Q: What does PBEsol0 give for Cs2Al2As2S [C2/m] (at the lattice parameters of Cs2Al2P2S)?
A: The calculated bandgap energy is 2.93 eV.

Q: What does HSE give for the W-Ru-Cu compound WRu2Cu [Fm-3m]?
A: The calculated bandgap energy is 0.00 eV.

Task: estimate the HSE result for MgBeGe2As4 [I-4] (at the lattice parameters of MgBeSn2As4).
Answer: calculated bandgap energy 0.93 eV

Task: estimate the HSE result for nickel tin antimonide (Ni5SnSb) [P4/mmm].
Answer: calculated bandgap energy 0.00 eV

Task: estimate the HSE06+D3 result for TiSeHI [R3m].
Answer: calculated bandgap energy 1.52 eV

Q: What does TPSS give for SnSiGe2 [Pmm2] (uniaxial [100] strain of -2.4%, laterally clamped)?
A: The calculated bandgap energy is 0.00 eV.

As measured, unstrained BeO (P63mc) has a band gap of 10.6 eV.
Q: What does r²SCAN+D3(BJ) give for bromellite (beryllia) (ε_biax = +1% in the (10-10) plane)?
A: The calculated bandgap energy is 8.45 eV.

Q: What does rev-vdW-DF2 give for rubidium palladium phosphide (Rb2PdP2) [Cmcm]?
A: The calculated bandgap energy is 0.93 eV.

Q: What does HSE give for GaB2P2Sb [P3m1]?
A: The calculated bandgap energy is 0.85 eV.

Task: estimate the WC result for the Ti-Nb-W-Al compound TiNbWAl [P4mm].
Answer: calculated bandgap energy 0.00 eV

In experiments on VS4 (C2/c), the band gap is 1.0 eV (approximate).
Task: estimate the TM result for patronite VS4 [C2/c].
Answer: calculated bandgap energy 0.93 eV

Q: What does HSE give for LaLuZrGa2 [I-4m2] (at 8 GPa)?
A: The calculated bandgap energy is 0.00 eV.

Task: estimate the N12-SX result for Mg3CdTe3S [R3m].
Answer: calculated bandgap energy 2.60 eV

Experiment gives MgZnO2 (alloy, P63mc) a band gap of 4.5 eV (film).
Task: estimate the LAK result for MgZnO2 [R3m] (at 5 GPa).
Answer: calculated bandgap energy 2.47 eV

Task: estimate the optB86b-vdW result for Ta3Nb4 [I4/mmm] (+0.75% biaxial strain in the (110) plane).
Answer: calculated bandgap energy 0.00 eV

Q: What does HSE06+D3(BJ) give for InNH2 [P3m1]?
A: The calculated bandgap energy is 3.11 eV.

Task: estimate the HLE17 result for scandium silver sulfide (ScAgS2) [P3m1].
Answer: calculated bandgap energy 1.93 eV

When unstrained V2O5 (Pmmn) is measured, the band gap is 2.24 eV (single crystal, semiconducting state).
Task: estimate the HSE result for orthorhombic vanadia [Pmmn] (ε_biax = +1.5% in the (100) plane).
Answer: calculated bandgap energy 3.51 eV

Experiment gives unstrained Sr2CrNbO6 (Fm-3m) a band gap of 2.36 eV (diffuse reflectance).
Q: What does HSE give for Sr2CrNbO6 [C2/m] (+1% uniaxial strain along [010]) (remark: not the ground state)?
A: The calculated bandgap energy is 3.30 eV.

Task: estimate the r²SCAN result for Zr3CuPtNiAl3 [P-6].
Answer: calculated bandgap energy 0.00 eV

Q: What does GGA-PBEsol give for the Sc-Mn-Ru-Sn compound Sc4Mn5RuSn2 [C2/m]?
A: The calculated bandgap energy is 0.00 eV.

Task: estimate the HSE12s result for RbTlCuAuI4 [C2] (-0.5% [100] uniaxial strain) (remark: doubtful: the k-points may have missed a band edge, or a crossing of bands).
Answer: calculated bandgap energy 3.85 eV

Q: What does r²SCAN+D3(BJ)+SOC give for CdHgZn2Te2Se2 [P2]?
A: The calculated bandgap energy is 0.57 eV.

Task: estimate the HSE result for In4GaP3As2 [R3m].
Answer: calculated bandgap energy 0.67 eV

Q: What does PBEsol+D3(BJ) give for Mg2STe [P3m1] (-2% [0001] uniaxial strain)?
A: The calculated bandgap energy is 1.45 eV.

Task: estimate the DFT-LDA result for the Sc-Nb-Mo-Ga compound ScNbMoGa [P4mm].
Answer: calculated bandgap energy 0.00 eV

Q: What does r²SCAN give for TiPtGe [Pnma] (on the lattice of TiNiGe)?
A: The calculated bandgap energy is 0.00 eV.

Task: estimate the HSE result for calcium tin selenide (CaSn2Se3) [Immm] (under +2.25% shear between [001] and [010]) (remark: doubtful: the cells may differ in a second way, such as a distortion that only some of them made, so their differences needn't come from the stated change).
Answer: calculated bandgap energy 0.86 eV

Q: What does GFN1-xTB (tight binding) give for SnSi4C5 [I-4m2]?
A: The calculated bandgap energy is 1.82 eV.

Task: estimate the HSE result for Mg2Y2AgAu3 [I4mm].
Answer: calculated bandgap energy 0.00 eV

Task: estimate the r²SCAN result for BeZn3Se3Te [R3m].
Answer: calculated bandgap energy 1.35 eV

Q: What does GGA-PBEsol give for rubidium silver magnesium chloride (RbAgMgCl4) [I4mm] (at the lattice parameters of RbKMgCl4)?
A: The calculated bandgap energy is 2.51 eV.